Compound & Symmetry & System & Method & Remark & Result & expt. \\
\hline
CaHCl & P6$_{3}$/mmc & selenium atom occupying a chlorine lattice site, on 1 of 8 sublattice sites & PBE & doubtful: the moment doesn't fit the electron count, so bands are partly filled on this k-mesh & net spin magnetization integrated over the cell 0.782 Bohr magnetons; maximum spin magnetic moment on a single atom 0.207 Bohr magnetons & - \\
MoP2 & C2/m & (100) surface, 3.7 Å film & PBE & - & computed VBM–CBM gap 0.00 eV & bulk MoP2 (orthorhombic Cmc21): band gap = 0 eV (metallic, no gap) \\